Within DFT-PBEsol, NbO2 in Pa-3 is found to have an average volume per atom of 10.6 Å^3/atom. When NbO2 (I41/a) is measured, the volume is 11.72 Å³/atom (diffraction).

Within DFT (LDA), magnesium hafnate (MgHfO3) in Cmce is found to have an electron effective mass m* of 0.54 mₑ.

Within DFT-PBEsol, a sheet of GeSe is found to have an enthalpy of formation of -0.17 eV/atom.

K2NaSbCl6 in Fm-3m was studied in DFT-r2SCAN, where its density equals 2.427 g/cm³, its average distance from each atom to its closest neighbor equals 2.857 Å, its lattice constant a equals 10.60 Å and its ⟨dNN⟩ (Na site, 6-fold coordination) equals 2.675 Å.

ZrPI in P3m1 was studied in PBE+D3(BJ), where its lowest optical phonon frequency at Γ (imaginary shown as negative) equals 94.21 cm^-1.

InBNSb in Cm (at 0.5 GPa) was studied in PBE+D3(BJ), where its near-Fermi-level density of states (DOS, window half-width ≈ 0.2 eV) equals 0.334 states/eV per atom and its mean Fermi speed equals 6.722 10⁵ m/s.

Within DFT-PBE, VHfSi2 in Pmmm (remark: without LO-TO splitting) is found to have a highest phonon wavenumber at q = 0 (without LO–TO splitting) of 383 cm^-1.

ordered Mg0.5Zn0.5O in C2 was studied in DFT-PBEsol, where its lattice constant a equals 4.574 Å, its cell parameter along the b axis equals 13.60 Å, its c equals 4.574 Å, its density equals 4.260 g/cm³, its average distance from each atom to its closest neighbor equals 1.970 Å and its cell angle beta (conventional cell) equals 90.00 deg.

CrWMo2O12 in Imm2 was studied in PET-MAD-S 1.6 (machine-learned potential) (remark: doubtful: it relaxed to a cell whose proportions differ from the given one's by over 8%), where its lowest optical phonon frequency at Γ (imaginary shown as negative) equals -335.3 cm^-1.

Within rev-vdW-DF2, FeBrI in R3m is found to have an enthalpy of formation of -0.48 eV/atom.

Within CHGNet 0.3.0 (machine-learned potential), TiV4Mo in F-43m (+0.8% uniaxial strain along [001]) is found to have a strain energy per atom of 0.247 meV/atom and a σ (uniaxial, tension positive) of 0.688 GPa.

InAl5N3As3 in P3m1 was studied in DFT (LDA), where its near-Fermi-level density of states (DOS, window half-width ≈ 0.4 eV) equals 0.196 states/eV per atom.

Within Buckingham (force field), titanium(IV) oxide (TiO2) in Pnma (remark: doubtful: it relaxed to a cell whose proportions differ from the given one's by over 8%) is found to have an average volume per atom of 17.1 Å^3/atom. In the lab, TiO2 (P42/mnm) shows a volume of 10.40 Å³/atom (diffraction).

Within r2SCAN+rVV10, niobium(III) nitride (NbN) in P6_3mc is found to have a near-Fermi-level density of states (DOS, window half-width ≈ 0.2 eV) of 0.262 states/eV per atom and a mean Fermi speed of 3.346 10⁵ m/s.

Fe2CoPd in R-3m (on the lattice of Fe2CoNi) was studied in DFT-PBEsol (remark: doubtful), where its net magnetization equals 1.45 μB/atom.

Within LAK, A15 Mo3Ge is found to have an average volume per atom of 15.6 Å^3/atom.

Within MACE-MPA-0 (machine-learned potential), β-gallium monoselenide (remark: doubtful: it includes the strain energy of another functional's geometry) is found to have an enthalpy of formation of -0.60 eV/atom. Measurements on GaSe (P-6m2) find a formation enthalpy of -159 kJ/mol (298 K).

SnW2MoS8 in P3m1 (-2% uniaxial strain along [11-20]) was studied in PBE+D3(BJ), where its calculated VBM–CBM gap equals 0.00 eV.

Within PET-OMat-S (machine-learned potential), InGa2P3 in P3m1 (-1% strain applied along the [0001] axis) is found to have a strain energy per atom of 0.902 meV/atom and a σ (uniaxial, tension positive) of -1.281 GPa.

Within DFT-PBE, ZnIn2 in I4/mcm is found to have a near-Fermi-level density of states (DOS, window half-width ≈ 0.2 eV) of 0.393 states/eV per atom.

InAlPAs in P3m1 (+1% biaxial (0001) strain at constant perpendicular cell length) was studied in PBE0@PBE, where its calculated minimum direct band gap equals 2.502 eV.

Ag3Au3GaSb in R3m was studied in MACE-MPA-0 (machine-learned potential), where its average volume per atom equals 19.0 Å^3/atom.

Within GFN1-xTB (tight binding), NbMoS3Se in P3m1 is found to have an average volume per atom of 17.4 Å^3/atom.

Within DFT-PBEsol, ordered Ge0.2Si0.8C in R3m (external pressure of 2.5 GPa) is found to have an average volume per atom of 10.8 Å^3/atom.

ZrTi2O6 in C2 was studied in DFT-PBEsol (remark: without LO-TO splitting), where its highest phonon wavenumber at q = 0 (without LO–TO splitting) equals 956 cm^-1.

La2NiLiSb4 in P-4m2 was studied in DFT-PBE, where its average volume per atom equals 25.2 Å^3/atom.

Within AM05, TiSiC2 in P3m1 is found to have a hole conductivity effective mass (directional harmonic mean) of 0.376 mₑ.

magnesium zirconium trioxide (MgZrO3) in P4mm was studied in mBJ (remark: doubtful), where its hole conductivity effective mass (directional harmonic mean) equals 1.918 mₑ.

Within revPBE, FePtNi6 in Fm-3m is found to have a net magnetization of 0.89 μB/atom.

Within DFT-PBE, Zr2TiSnS8 in C2/m ((100) in-plane biaxial strain of +0.8%) is found to have a lattice constant a of 12.39 Å, a cell parameter along the b axis of 7.463 Å, a c of 7.344 Å, a density of 3.557 g/cm³, an average distance from each atom to its closest neighbor of 2.517 Å and a shortest Ti–neighbor distance in the first coordination shell of 2.464 Å.

Mo2CoS4 in C2/m was studied in DFT-PBEsol, where its shortest S–neighbor distance in the first coordination shell equals 2.267 Å and its maximum first-shell bond length around sulfur equals 2.543 Å.

L12-ordered Fe3Pt was studied in PET-OMat-S (machine-learned potential), where its modulus of rigidity (Hill average) equals 38.39 GPa, its Young's modulus E in the Hill approximation equals 105.1 GPa, its elastic stiffness c11 equals 154.5 GPa, its elastic stiffness c12 equals 122.9 GPa, its elastic stiffness c44 equals 68.54 GPa and its Poisson's ratio (Hill) equals 0.369.